Relaxed structures from a DFT study of K on Bi's site in Bi2Te3 (R-3m)

They can include metastable forms and reference structures, such as a clean host or a free molecule. Learned potentials proposed many of the starting structures, and made any amorphous part.

A periodic cell (Bi19KTe30, charge -2), relaxed in r2SCAN+rVV10:
50
Lattice="-10.9873 3.8061 0 -2.1975 6.3435 -10.4599 -2.1975 -8.8809 -10.4599" pbc="T T T"
Bi -13.191 -0.02 -18.899
Bi -8.817 0.025 -18.847
Te -11.044 -1.358 -17.156
Te -13.218 2.478 -17.173
Te -6.623 -1.296 -17.129
Te -8.948 2.386 -17.081
Te -13.178 -2.488 -14.268
Te -8.781 -2.492 -14.282
Te -4.377 -2.476 -14.254
Te -6.562 1.311 -14.304
Te -11.044 1.287 -14.227
Te -13.102 5.088 -14.203
Bi -10.996 -3.777 -12.533
Bi -6.572 -3.77 -12.491
Bi -13.175 0.022 -12.486
Bi -8.776 0.021 -12.538
Bi -4.386 0.014 -12.495
Bi -10.968 3.813 -12.456
Bi -6.59 3.831 -12.533
Bi -13.197 7.629 -12.526
Te -8.795 -5.053 -10.479
Te -4.439 -5.126 -10.513
Te -10.99 -1.261 -10.487
Te -6.648 -1.207 -10.53
Te -8.753 2.515 -10.463
Te -4.388 2.546 -10.456
Te -13.108 2.606 -10.51
Te -6.611 6.317 -10.495
Te -10.98 6.358 -10.498
K -4.392 -2.538 -8.452
Bi -8.831 5.025 -8.451
Bi -2.185 -6.306 -8.385
Bi -8.743 -2.595 -8.388
Bi -10.997 1.188 -8.359
Bi -4.405 5.087 -8.434
Bi -6.534 1.239 -8.339
Bi -2.258 1.239 -8.334
Te -6.634 3.795 -6.681
Te -2.21 3.827 -6.676
Te -2.065 -3.957 -6.595
Te -8.758 -0.065 -6.637
Te -11.02 3.73 -6.648
Te -4.394 0.123 -6.534
Te -6.546 -1.203 -3.82
Te -2.187 -1.245 -3.849
Te -8.772 2.587 -3.816
Te -4.376 2.644 -3.806
Bi -6.588 1.277 -2.075
Bi -2.214 1.32 -2.064
Te -0.014 0.001 -0.042

A periodic cell (Bi19KTe30), relaxed in r2SCAN+rVV10:
50
Lattice="-10.9873 3.8061 0 -2.1975 6.3435 -10.4599 -2.1975 -8.8809 -10.4599" pbc="T T T"
Bi -13.118 0.035 -18.883
Bi -8.801 0.027 -18.878
Te -11.027 -1.349 -17.157
Te -13.237 2.495 -17.166
Te -6.618 -1.31 -17.15
Te -8.966 2.368 -17.098
Te -13.173 -2.522 -14.288
Te -8.772 -2.497 -14.301
Te -4.382 -2.502 -14.281
Te -11.066 1.269 -14.257
Te -6.562 1.289 -14.334
Te -8.805 5.03 -14.22
Te -13.076 5.054 -14.219
Bi -10.976 -3.793 -12.564
Bi -8.818 0.034 -12.599
Bi -4.362 0.029 -12.552
Bi -13.189 -0.013 -12.494
Bi -6.579 3.781 -12.505
Bi -13.201 7.6 -12.519
Bi -6.561 -3.581 -12.409
Bi -11.047 3.733 -12.437
Te -6.63 -1.275 -10.595
Te -8.775 -5.076 -10.514
Te -4.447 -5.094 -10.511
Te -10.996 -1.283 -10.512
Te -13.161 2.546 -10.488
Te -4.388 2.486 -10.457
Te -11.004 6.32 -10.452
Te -6.607 6.283 -10.506
Te -8.712 2.435 -10.403
Bi -8.832 5.066 -8.452
Bi -4.383 5.129 -8.479
Bi -2.202 -6.273 -8.405
Bi -8.777 -2.626 -8.408
Bi -11.018 1.175 -8.374
Bi -2.15 1.341 -8.332
Bi -6.61 1.415 -8.271
K -4.412 -2.322 -8.243
Te -8.763 -0.082 -6.667
Te -10.981 3.722 -6.66
Te -6.655 3.865 -6.652
Te -2.157 3.866 -6.708
Te -2.075 -3.962 -6.577
Te -4.38 0.502 -6.096
Te -4.39 2.384 -4.065
Te -2.157 -1.303 -3.811
Te -8.8 2.536 -3.829
Bi -6.65 1.167 -2.103
Bi -2.139 1.252 -2.04
Te -0.016 -0.003 -0.066

A periodic cell (Bi19KTe30, charge -1, atomic moments summing to 0.6 μB), relaxed in r2SCAN+rVV10:
50
Lattice="-10.9873 3.8061 0 -2.1975 6.3435 -10.4599 -2.1975 -8.8809 -10.4599" pbc="T T T"
Bi -13.164 0.011 -18.896
Bi -8.814 0.025 -18.871
Te -11.04 -1.355 -17.164
Te -13.23 2.488 -17.172
Te -6.625 -1.305 -17.147
Te -8.964 2.369 -17.084
Te -13.182 -2.498 -14.278
Te -8.786 -2.499 -14.3
Te -4.379 -2.496 -14.271
Te -6.559 1.294 -14.315
Te -11.048 1.283 -14.232
Te -13.087 5.069 -14.198
Te -8.771 5.09 -14.244
Bi -10.997 -3.785 -12.555
Bi -8.789 0.021 -12.561
Bi -6.577 -3.712 -12.49
Bi -13.179 0.009 -12.485
Bi -4.374 0.011 -12.519
Bi -6.583 3.804 -12.518
Bi -13.197 7.614 -12.513
Bi -11.001 3.776 -12.43
Te -6.637 -1.272 -10.577
Te -8.793 -5.061 -10.497
Te -4.451 -5.099 -10.508
Te -10.994 -1.272 -10.497
Te -4.385 2.512 -10.454
Te -13.134 2.573 -10.489
Te -10.99 6.341 -10.47
Te -6.609 6.299 -10.504
Te -8.726 2.467 -10.43
Bi -8.837 5.044 -8.457
Bi -4.394 5.107 -8.464
Bi -2.195 -6.286 -8.393
Bi -8.758 -2.615 -8.406
Bi -11 1.178 -8.362
K -4.406 -2.425 -8.327
Bi -6.558 1.32 -8.281
Bi -2.205 1.289 -8.324
Te -10.999 3.726 -6.652
Te -6.641 3.821 -6.666
Te -2.19 3.845 -6.689
Te -2.063 -3.958 -6.577
Te -8.758 -0.081 -6.646
Te -4.375 0.336 -6.313
Te -4.383 2.535 -3.903
Te -2.171 -1.267 -3.822
Te -8.788 2.56 -3.825
Bi -6.61 1.234 -2.098
Bi -2.191 1.302 -2.059
Te -0.019 0.003 -0.05

A periodic cell (Bi37KTe57, charge -2), relaxed in r2SCAN+rVV10:
95
Lattice="-4.3949 10.1496 -10.4599 -15.3822 3.8061 0 -4.3949 12.687 10.4599" pbc="T T T"
Bi -17.603 12.679 -8.434
Bi -13.194 12.685 -8.441
Bi -8.805 12.706 -8.439
Te -4.403 7.603 -6.732
Te -15.384 11.424 -6.733
Te -10.984 11.436 -6.736
Te -6.604 11.415 -6.736
Te -17.595 15.215 -6.741
Te -13.221 15.187 -6.738
Te -8.786 15.228 -6.703
Te -10.979 6.365 -3.711
Te -6.587 6.365 -3.711
Te -17.567 10.187 -3.703
Te -13.18 10.174 -3.702
Te -8.779 10.167 -3.714
Te -4.395 10.174 -3.69
Te -15.395 13.979 -3.683
Te -11.015 13.988 -3.74
Te -6.569 13.972 -3.71
Te -17.573 17.765 -3.671
Te -13.213 17.765 -3.74
Te -8.77 17.771 -3.728
Bi -13.172 5.089 -2.029
Bi -8.757 5.092 -2.017
Bi -4.372 5.116 -2.009
Bi -15.371 8.903 -1.995
Bi -10.958 8.912 -2.015
Bi -6.56 8.911 -1.976
Bi -17.566 12.717 -1.973
Bi -13.143 12.715 -2.008
Bi -8.753 12.702 -2.014
Bi -19.754 16.496 -1.969
Bi -15.38 16.491 -1.955
Bi -10.994 16.491 -2.035
Bi -6.578 16.496 -2.012
Bi -17.54 20.299 -1.976
Bi -13.18 20.275 -2.039
Bi -8.786 20.303 -2.04
Te -10.993 3.803 -0.003
Te -6.595 3.8 -0.004
Te -2.197 3.804 -0.005
Te -4.408 7.528 -0.042
Te -13.186 7.612 0
Te -8.789 7.605 0.014
Te -10.98 11.418 -0.002
Te -15.39 11.45 0.026
Te -6.671 11.461 -0.044
Te -13.138 15.228 0.02
Te -17.53 15.263 0.006
Te -8.787 15.251 -0.015
Te -19.771 19.032 0.039
Te -15.334 19.049 0.041
Te -10.986 19.041 0.002
Te -21.964 22.843 0.005
Te -17.569 22.831 0.017
Te -13.166 22.851 0
Te -24.164 26.628 -0.006
Bi -15.408 6.327 2.014
Bi -11.004 6.33 2.022
Bi -13.187 10.146 2.014
K -4.411 10.139 2.039
Bi -10.957 13.933 2.022
Bi -13.219 17.725 2.035
Bi -8.817 17.75 2.018
Bi -19.789 21.574 2.039
Bi -15.386 21.567 2.033
Bi -11.011 21.553 2.026
Bi -6.622 6.403 2.124
Bi -8.745 10.091 2.12
Bi -17.568 10.202 2.108
Bi -15.434 13.89 2.125
Bi -6.546 13.942 2.121
Bi -17.656 17.748 2.137
Te -15.359 8.836 3.711
Te -11.028 8.864 3.716
Te -13.125 12.676 3.723
Te -10.967 16.465 3.731
Te -6.616 16.523 3.731
Te -17.557 20.34 3.744
Te -13.18 20.281 3.731
Te -8.767 12.653 3.765
Te -15.381 16.478 3.773
Te -6.749 8.77 3.893
Te -17.398 12.569 3.882
Te -19.779 16.699 3.883
Te -6.575 11.423 6.729
Te -17.56 15.233 6.735
Te -13.168 15.235 6.746
Te -8.779 15.204 6.724
Te -15.323 11.394 6.784
Te -10.989 11.413 6.753
Te -19.769 19.095 6.758
Bi -15.352 13.951 8.439
Bi -10.943 13.984 8.44
Bi -6.584 13.98 8.435

A periodic cell (Bi37KTe57), relaxed in r2SCAN+rVV10:
95
Lattice="-4.3949 10.1496 -10.4599 -15.3822 3.8061 0 -4.3949 12.687 10.4599" pbc="T T T"
Bi -17.602 12.714 -8.453
Bi -8.77 12.758 -8.474
Bi -13.16 12.701 -8.437
Te -6.595 11.442 -6.765
Te -13.222 15.209 -6.774
Te -4.404 7.647 -6.738
Te -15.379 11.467 -6.745
Te -10.949 11.477 -6.746
Te -17.591 15.229 -6.75
Te -8.774 15.247 -6.73
Te -10.963 14.018 -3.773
Te -10.964 6.362 -3.745
Te -6.562 6.402 -3.717
Te -17.585 10.248 -3.713
Te -13.181 10.213 -3.732
Te -8.768 10.183 -3.713
Te -4.42 10.22 -3.706
Te -15.391 14.012 -3.706
Te -6.567 13.98 -3.716
Te -13.228 17.744 -3.739
Te -17.578 17.773 -3.677
Te -8.771 17.758 -3.717
Bi -8.725 5.118 -2.056
Bi -13.087 12.781 -2.068
Bi -11.031 16.52 -2.06
Bi -13.194 20.292 -2.075
Bi -4.362 5.175 -1.977
Bi -10.97 8.92 -2.037
Bi -6.564 8.942 -1.957
Bi -8.73 12.691 -2.002
Bi -17.607 12.799 -2.011
Bi -19.766 16.527 -1.968
Bi -6.568 16.5 -2.017
Bi -17.562 20.31 -1.99
Bi -8.769 20.286 -2.02
Bi -15.375 9.15 -1.944
Bi -15.421 16.478 -1.949
Te -2.161 3.782 -0.069
Te -13.202 7.596 -0.071
Te -15.377 11.432 -0.066
Te -10.999 3.817 -0.046
Te -6.592 3.821 -0.027
Te -8.797 7.627 -0.005
Te -4.387 7.628 -0.001
Te -10.987 11.426 -0.025
Te -6.647 11.479 -0.011
Te -13.146 15.221 0.009
Te -17.555 15.261 0.037
Te -11.011 19.046 -0.001
Te -17.554 22.833 0.024
Te -21.965 22.851 0.003
Te -13.165 22.85 -0.043
Te -8.741 15.241 0.054
Te -19.77 19.048 0.067
Te -15.38 19.033 0.108
Bi -15.385 6.338 1.986
Bi -11.019 6.35 1.999
Bi -13.177 10.115 2.004
Bi -11.005 13.928 2.021
Bi -13.15 17.751 2.049
Bi -8.848 17.811 2.012
Bi -19.783 21.645 2.009
Bi -15.332 21.619 2.036
Bi -10.981 21.591 2.016
Bi -6.62 6.432 2.084
Bi -8.751 10.121 2.094
Bi -17.573 10.182 2.056
Bi -6.678 14.123 2.137
Bi -17.517 17.94 2.096
Bi -15.443 13.985 2.19
K -4.418 10.392 2.287
Te -15.36 8.833 3.685
Te -11.029 8.868 3.701
Te -13.152 12.649 3.717
Te -10.964 16.466 3.739
Te -13.145 20.297 3.734
Te -17.51 20.429 3.742
Te -8.8 12.681 3.759
Te -15.351 16.51 3.795
Te -6.652 16.64 3.751
Te -6.788 8.769 3.893
Te -17.392 12.539 3.859
Te -19.747 17.141 4.264
Te -19.803 18.803 6.473
Te -11.006 11.423 6.743
Te -6.621 11.353 6.715
Te -17.531 15.139 6.724
Te -13.172 15.241 6.716
Te -8.797 15.253 6.719
Te -15.324 11.386 6.766
Bi -15.313 13.931 8.439
Bi -6.671 13.886 8.396
Bi -10.953 14.021 8.41
Bi -17.487 17.675 8.389
Te -19.769 16.482 10.418

A periodic cell (Bi37KTe57, charge -1, atomic moments summing to 0.6 μB), relaxed in r2SCAN+rVV10:
95
Lattice="-4.3949 10.1496 -10.4599 -15.3822 3.8061 0 -4.3949 12.687 10.4599" pbc="T T T"
Bi -8.796 12.721 -8.458
Bi -17.604 12.69 -8.45
Bi -13.189 12.689 -8.449
Te -6.6 11.424 -6.758
Te -17.597 15.219 -6.751
Te -13.224 15.189 -6.759
Te -4.402 7.616 -6.744
Te -15.384 11.437 -6.743
Te -10.975 11.442 -6.747
Te -8.784 15.23 -6.722
Te -10.998 13.987 -3.752
Te -10.971 6.36 -3.734
Te -6.577 6.376 -3.719
Te -17.58 10.197 -3.716
Te -13.184 10.175 -3.731
Te -8.773 10.166 -3.722
Te -4.403 10.184 -3.703
Te -15.394 13.984 -3.698
Te -6.57 13.969 -3.718
Te -17.575 17.762 -3.68
Te -13.218 17.75 -3.741
Te -8.77 17.759 -3.727
Bi -13.15 5.059 -2.053
Bi -13.178 20.284 -2.059
Bi -8.748 5.097 -2.042
Bi -4.378 5.138 -1.992
Bi -10.961 8.905 -2.034
Bi -6.562 8.921 -1.976
Bi -15.376 8.952 -2.027
Bi -17.579 12.735 -1.995
Bi -13.13 12.729 -2.035
Bi -8.746 12.69 -2.014
Bi -19.763 16.5 -1.978
Bi -15.4 16.483 -1.959
Bi -11.002 16.491 -2.045
Bi -6.574 16.491 -2.018
Bi -17.545 20.299 -1.99
Bi -8.781 20.293 -2.036
Te -10.996 3.804 -0.028
Te -6.598 3.807 -0.019
Te -2.188 3.791 -0.034
Te -13.193 7.605 -0.038
Te -8.795 7.609 -0.003
Te -4.398 7.585 -0.02
Te -15.388 11.409 -0.033
Te -10.983 11.414 -0.019
Te -6.656 11.466 -0.032
Te -13.141 15.209 0.004
Te -8.766 15.241 0.007
Te -17.547 15.253 0.018
Te -19.767 19.031 0.042
Te -10.994 19.037 -0.004
Te -21.964 22.84 0.001
Te -17.565 22.826 0.013
Te -13.165 22.841 -0.024
Te -15.349 19.029 0.054
Bi -15.401 6.327 1.993
Bi -11.014 6.331 2.001
Bi -13.189 10.127 1.997
Bi -10.972 13.924 2.012
Bi -13.193 17.727 2.031
Bi -8.833 17.767 2.007
Bi -19.784 21.6 2.018
Bi -15.368 21.579 2.028
Bi -11.001 21.563 2.016
Bi -6.624 6.409 2.103
Bi -8.756 10.097 2.098
Bi -17.573 10.188 2.072
Bi -15.43 13.901 2.125
Bi -6.587 14.013 2.126
Bi -17.601 17.81 2.11
K -4.426 10.259 2.17
Te -15.365 8.828 3.69
Te -11.033 8.86 3.696
Te -13.131 12.655 3.71
Te -10.968 16.457 3.726
Te -6.626 16.571 3.738
Te -13.169 20.277 3.723
Te -17.537 20.365 3.741
Te -8.776 12.659 3.753
Te -15.369 16.472 3.757
Te -6.787 8.759 3.901
Te -17.387 12.545 3.862
Te -19.761 16.941 4.038
Te -10.988 11.414 6.743
Te -6.587 11.392 6.716
Te -17.56 15.197 6.725
Te -13.169 15.229 6.73
Te -8.788 15.229 6.723
Te -19.781 19.029 6.682
Te -15.324 11.388 6.774
Bi -15.344 13.941 8.431
Bi -10.946 13.991 8.42
Bi -6.614 13.951 8.417
Te -4.39 12.668 10.432

A periodic cell (Bi37KTe57, charge -2), relaxed in r2SCAN+rVV10:
95
Lattice="-4.3949 10.1496 -10.4599 -15.3822 3.8061 0 -4.3949 12.687 10.4599" pbc="T T T"
Bi -17.59 12.688 -8.421
Bi -13.185 12.694 -8.419
Bi -8.794 12.712 -8.426
Te -4.401 7.616 -6.701
Te -15.386 11.435 -6.692
Te -10.983 11.442 -6.7
Te -6.602 11.425 -6.706
Te -17.596 15.222 -6.699
Te -13.221 15.201 -6.689
Te -8.793 15.24 -6.669
Te -10.976 6.353 -3.751
Te -11.012 13.971 -3.768
Te -8.77 17.755 -3.766
Te -6.585 6.357 -3.746
Te -17.572 10.18 -3.732
Te -13.179 10.168 -3.739
Te -8.778 10.155 -3.749
Te -4.389 10.162 -3.722
Te -15.395 13.966 -3.721
Te -6.566 13.953 -3.741
Te -13.207 17.749 -3.725
Te -17.572 17.751 -3.713
Bi -8.799 20.293 -2.059
Bi -13.182 5.083 -2.047
Bi -8.767 5.086 -2.033
Bi -4.384 5.111 -2.015
Bi -15.381 8.903 -2.008
Bi -10.968 8.903 -2.031
Bi -6.569 8.903 -1.989
Bi -17.574 12.715 -1.978
Bi -13.158 12.705 -2.019
Bi -8.76 12.69 -2.019
Bi -19.758 16.487 -1.976
Bi -15.383 16.484 -1.977
Bi -10.999 16.474 -2.033
Bi -6.585 16.489 -2.033
Bi -17.556 20.289 -1.997
Bi -13.193 20.268 -2.039
Te -10.991 3.804 -0.002
Te -6.596 3.794 -0.009
Te -2.196 3.804 -0.002
Te -4.41 7.533 -0.04
Te -13.183 7.614 0.003
Te -8.794 7.605 0.013
Te -15.389 11.448 0.033
Te -10.989 11.423 -0.004
Te -6.666 11.458 -0.042
Te -13.151 15.228 0.022
Te -8.778 15.243 -0.011
Te -17.526 15.265 -0.005
Te -19.773 19.032 0.038
Te -15.345 19.039 0.038
Te -10.982 19.037 0.006
Te -21.964 22.84 0.004
Te -17.568 22.834 0.015
Te -13.167 22.853 0.003
Te -24.164 26.631 -0.006
Bi -15.393 6.338 2.031
Bi -10.994 6.337 2.046
Bi -13.175 10.15 2.039
K -4.4 10.147 2.037
Bi -10.952 13.942 2.041
Bi -13.21 17.738 2.048
Bi -8.802 17.756 2.033
Bi -15.376 21.572 2.045
Bi -10.998 21.559 2.036
Bi -6.614 6.401 2.129
Bi -8.747 10.099 2.127
Bi -17.558 10.21 2.124
Bi -15.418 13.905 2.133
Bi -6.536 13.95 2.131
Bi -17.64 17.754 2.135
Bi -19.777 21.584 2.051
Te -15.361 8.85 3.757
Te -11.025 8.869 3.768
Te -13.124 12.685 3.764
Te -8.769 12.665 3.795
Te -15.386 16.491 3.804
Te -10.973 16.484 3.764
Te -6.609 16.534 3.769
Te -13.18 20.299 3.768
Te -17.556 20.351 3.775
Te -6.761 8.781 3.887
Te -17.405 12.592 3.903
Te -19.775 16.693 3.897
Te -15.322 11.388 6.735
Te -10.986 11.399 6.72
Te -6.581 11.412 6.698
Te -17.566 15.22 6.694
Te -13.166 15.224 6.709
Te -8.779 15.204 6.688
Te -19.767 19.093 6.726
Bi -15.365 13.945 8.419
Bi -10.953 13.976 8.425
Bi -6.595 13.979 8.419

A periodic cell (Bi37KTe57), relaxed in r2SCAN+rVV10:
95
Lattice="-4.3949 10.1496 -10.4599 -15.3822 3.8061 0 -4.3949 12.687 10.4599" pbc="T T T"
Bi -8.759 12.761 -8.464
Bi -17.592 12.723 -8.441
Bi -13.155 12.715 -8.415
Te -4.4 7.662 -6.703
Te -15.382 11.479 -6.707
Te -10.949 11.481 -6.712
Te -6.595 11.453 -6.731
Te -17.593 15.245 -6.721
Te -13.212 15.23 -6.725
Te -8.781 15.261 -6.707
Te -10.957 6.349 -3.773
Te -13.174 10.208 -3.771
Te -10.965 14.002 -3.79
Te -8.77 17.739 -3.758
Te -6.564 6.392 -3.749
Te -17.583 10.236 -3.745
Te -8.77 10.175 -3.749
Te -4.417 10.214 -3.736
Te -15.395 14.004 -3.741
Te -6.561 13.962 -3.737
Te -13.226 17.731 -3.723
Te -17.575 17.761 -3.712
Bi -8.736 5.109 -2.063
Bi -13.11 12.773 -2.073
Bi -11.032 16.502 -2.056
Bi -13.21 20.28 -2.072
Bi -4.376 5.176 -1.983
Bi -10.978 8.912 -2.048
Bi -6.575 8.936 -1.972
Bi -15.382 9.128 -1.975
Bi -8.741 12.683 -2.008
Bi -17.618 12.798 -2.016
Bi -19.767 16.518 -1.969
Bi -15.421 16.477 -1.967
Bi -6.574 16.493 -2.035
Bi -17.571 20.298 -2
Bi -8.783 20.272 -2.042
Te -2.169 3.793 -0.066
Te -13.196 7.599 -0.067
Te -15.375 11.422 -0.069
Te -10.992 3.814 -0.046
Te -6.592 3.816 -0.03
Te -8.8 7.626 -0.01
Te -4.392 7.636 -0.001
Te -10.995 11.431 -0.029
Te -6.65 11.479 -0.015
Te -13.161 15.218 0.014
Te -17.546 15.261 0.025
Te -11.005 19.041 0.002
Te -21.964 22.848 0.003
Te -17.554 22.838 0.024
Te -13.152 22.865 -0.042
Te -8.743 15.238 0.053
Te -19.766 19.049 0.072
Te -15.394 19.016 0.103
Bi -15.379 6.344 1.994
Bi -11.002 6.359 2.017
Bi -13.164 10.113 2.018
Bi -10.993 13.939 2.035
Bi -8.835 17.819 2.025
Bi -15.324 21.627 2.048
Bi -10.971 21.598 2.024
Bi -19.774 21.652 2.026
Bi -6.611 6.435 2.084
Bi -8.749 10.13 2.099
Bi -17.568 10.198 2.073
Bi -6.666 14.116 2.131
Bi -13.155 17.764 2.059
Bi -17.533 17.923 2.111
Bi -15.422 13.987 2.19
K -4.412 10.414 2.276
Te -15.365 8.841 3.719
Te -11.023 8.873 3.745
Te -13.144 12.649 3.745
Te -8.803 12.693 3.788
Te -15.361 16.519 3.824
Te -10.974 16.486 3.767
Te -6.647 16.636 3.779
Te -13.151 20.32 3.765
Te -17.51 20.436 3.779
Te -6.792 8.783 3.886
Te -17.395 12.565 3.884
Te -19.779 17.108 4.272
Te -19.767 18.853 6.456
Te -6.627 11.343 6.689
Te -15.32 11.372 6.722
Te -11.001 11.4 6.712
Te -17.532 15.139 6.696
Te -13.164 15.225 6.688
Te -8.796 15.248 6.695
Bi -15.323 13.92 8.424
Bi -6.657 13.907 8.376
Bi -10.96 14.006 8.403
Bi -17.495 17.677 8.388
Te -19.77 16.479 10.414

A periodic cell (Bi19KTe30), relaxed in HSE06:
50
Lattice="-10.9873 3.8061 0 -2.1975 6.3435 -10.4599 -2.1975 -8.8809 -10.4599" pbc="T T T"
Bi -13.11 0.038 -18.881
Bi -8.804 0.028 -18.886
Te -11.032 -1.345 -17.182
Te -6.62 -1.303 -17.176
Te -13.243 2.49 -17.189
Te -9.005 2.341 -17.106
Te -13.171 -2.523 -14.254
Te -8.775 -2.486 -14.278
Te -4.375 -2.492 -14.252
Te -6.558 1.29 -14.303
Te -11.073 1.264 -14.228
Te -8.8 5.028 -14.205
Te -13.083 5.058 -14.197
Bi -10.968 -3.79 -12.562
Bi -8.823 0.04 -12.598
Bi -13.19 -0.011 -12.478
Bi -4.358 0.032 -12.545
Bi -6.577 3.788 -12.498
Bi -13.211 7.608 -12.515
Bi -6.559 -3.56 -12.4
Bi -11.057 3.734 -12.444
Te -6.642 -1.288 -10.607
Te -8.778 -5.072 -10.512
Te -4.454 -5.124 -10.524
Te -10.998 -1.279 -10.514
Te -4.386 2.492 -10.455
Te -13.147 2.557 -10.494
Te -11 6.32 -10.453
Te -6.607 6.283 -10.509
Te -8.702 2.44 -10.404
Bi -8.83 5.07 -8.453
Bi -4.384 5.136 -8.489
Bi -2.197 -6.266 -8.405
Bi -8.783 -2.638 -8.404
Bi -11.017 1.176 -8.373
Bi -6.63 1.44 -8.273
Bi -2.131 1.372 -8.33
K -4.41 -2.354 -8.244
Te -8.761 -0.077 -6.691
Te -10.977 3.729 -6.68
Te -6.657 3.868 -6.668
Te -2.154 3.878 -6.731
Te -2.028 -3.985 -6.574
Te -4.371 0.513 -6.109
Te -4.398 2.332 -4.085
Te -2.154 -1.3 -3.792
Te -8.807 2.532 -3.806
Bi -6.658 1.152 -2.117
Bi -2.126 1.234 -2.037
Te -0.025 -0.002 -0.072

A periodic cell (Bi19KTe30, charge -1, net moment 1 μB), relaxed in HSE06:
50
Lattice="-10.9873 3.8061 0 -2.1975 6.3435 -10.4599 -2.1975 -8.8809 -10.4599" pbc="T T T"
Bi -13.169 0.009 -18.897
Bi -8.811 0.025 -18.875
Te -11.039 -1.345 -17.195
Te -6.627 -1.3 -17.17
Te -13.23 2.488 -17.204
Te -9.011 2.34 -17.096
Te -8.784 -2.497 -14.27
Te -6.556 1.294 -14.282
Te -13.181 -2.5 -14.245
Te -4.373 -2.499 -14.241
Te -11.054 1.282 -14.208
Te -13.099 5.079 -14.176
Te -8.759 5.103 -14.218
Bi -10.992 -3.785 -12.551
Bi -8.798 0.029 -12.563
Bi -6.573 -3.701 -12.482
Bi -13.176 0.01 -12.476
Bi -4.372 0.009 -12.518
Bi -6.582 3.81 -12.514
Bi -13.21 7.624 -12.515
Bi -11.004 3.782 -12.441
Te -6.651 -1.281 -10.593
Te -8.792 -5.062 -10.495
Te -4.454 -5.122 -10.519
Te -10.995 -1.272 -10.499
Te -4.384 2.511 -10.455
Te -13.12 2.584 -10.498
Te -10.987 6.337 -10.473
Te -6.608 6.298 -10.503
Te -8.726 2.47 -10.438
Bi -8.83 5.042 -8.454
Bi -4.39 5.113 -8.468
Bi -2.191 -6.288 -8.396
Bi -8.759 -2.621 -8.407
Bi -11.004 1.177 -8.367
K -4.403 -2.435 -8.322
Bi -6.565 1.328 -8.286
Bi -2.197 1.294 -8.33
Te -8.761 -0.08 -6.68
Te -10.998 3.728 -6.677
Te -6.629 3.811 -6.686
Te -2.196 3.836 -6.713
Te -2.012 -3.988 -6.577
Te -4.37 0.395 -6.325
Te -4.386 2.519 -3.877
Te -2.18 -1.262 -3.807
Te -8.793 2.556 -3.797
Bi -6.614 1.234 -2.094
Bi -2.188 1.293 -2.055
Te -0.02 -0.003 -0.054

A periodic cell (Bi19KTe30, charge -2), relaxed in HSE06:
50
Lattice="-10.9873 3.8061 0 -2.1975 6.3435 -10.4599 -2.1975 -8.8809 -10.4599" pbc="T T T"
Bi -13.194 -0.021 -18.903
Bi -8.82 0.021 -18.851
Te -11.048 -1.35 -17.188
Te -6.624 -1.289 -17.157
Te -13.219 2.477 -17.207
Te -8.995 2.356 -17.093
Te -6.562 1.306 -14.27
Te -13.181 -2.486 -14.234
Te -8.78 -2.489 -14.248
Te -4.374 -2.482 -14.216
Te -11.046 1.293 -14.205
Te -13.118 5.099 -14.185
Bi -10.996 -3.777 -12.531
Bi -6.574 -3.784 -12.492
Bi -13.167 0.025 -12.48
Bi -8.784 0.029 -12.538
Bi -4.383 0.015 -12.492
Bi -10.972 3.822 -12.466
Bi -6.591 3.834 -12.529
Bi -13.203 7.636 -12.526
Te -8.798 -5.055 -10.479
Te -4.442 -5.149 -10.523
Te -10.991 -1.261 -10.49
Te -6.661 -1.199 -10.54
Te -8.757 2.521 -10.468
Te -4.385 2.548 -10.457
Te -13.092 2.618 -10.52
Te -6.61 6.315 -10.498
Te -10.977 6.358 -10.501
Bi -8.826 5.023 -8.452
Bi -2.177 -6.306 -8.386
Bi -8.744 -2.601 -8.393
K -4.389 -2.538 -8.442
Bi -10.996 1.185 -8.363
Bi -4.402 5.089 -8.438
Bi -6.527 1.243 -8.336
Bi -2.261 1.236 -8.341
Te -8.758 -0.069 -6.672
Te -11.022 3.731 -6.681
Te -6.628 3.799 -6.703
Te -2.211 3.819 -6.709
Te -2.01 -3.984 -6.593
Te -4.386 0.188 -6.523
Te -2.191 -1.252 -3.83
Te -6.533 -1.188 -3.789
Te -8.775 2.587 -3.792
Te -4.377 2.618 -3.793
Bi -6.592 1.281 -2.07
Bi -2.216 1.311 -2.065
Te -0.014 -0.005 -0.045

A periodic cell (Bi19KTe30), relaxed in DD-RSH-CAM:
50
Lattice="-10.9873 3.8061 0 -2.1975 6.3435 -10.4599 -2.1975 -8.8809 -10.4599" pbc="T T T"
Bi -13.125 0.035 -18.871
Bi -8.797 0.027 -18.875
Te -11.025 -1.34 -17.161
Te -13.239 2.496 -17.171
Te -6.623 -1.308 -17.147
Te -8.996 2.34 -17.085
Te -13.172 -2.521 -14.277
Te -8.765 -2.491 -14.299
Te -4.374 -2.501 -14.28
Te -11.065 1.271 -14.259
Te -6.557 1.296 -14.332
Te -8.794 5.043 -14.22
Te -13.085 5.067 -14.221
Bi -10.972 -3.794 -12.572
Bi -8.824 0.041 -12.612
Bi -4.36 0.028 -12.558
Bi -13.186 -0.011 -12.496
Bi -11.047 3.738 -12.456
Bi -6.577 3.786 -12.509
Bi -13.209 7.609 -12.528
Bi -6.557 -3.567 -12.407
Te -6.645 -1.273 -10.607
Te -8.776 -5.072 -10.509
Te -4.449 -5.121 -10.524
Te -10.995 -1.281 -10.512
Te -4.388 2.487 -10.457
Te -13.149 2.556 -10.497
Te -11.002 6.321 -10.452
Te -6.606 6.287 -10.507
Te -8.71 2.436 -10.405
Bi -4.384 5.133 -8.474
Bi -2.205 -6.27 -8.397
Bi -8.775 -2.629 -8.399
Bi -11.023 1.178 -8.365
Bi -8.826 5.063 -8.439
Bi -2.142 1.346 -8.327
Bi -6.621 1.418 -8.265
K -4.413 -2.345 -8.243
Te -8.77 -0.086 -6.666
Te -10.983 3.719 -6.653
Te -2.169 3.854 -6.706
Te -6.643 3.851 -6.641
Te -2.042 -3.983 -6.548
Te -4.376 0.503 -6.094
Te -4.39 2.362 -4.085
Te -2.164 -1.28 -3.812
Te -8.805 2.536 -3.834
Bi -6.653 1.168 -2.115
Bi -2.133 1.245 -2.047
Te -0.019 -0.002 -0.069
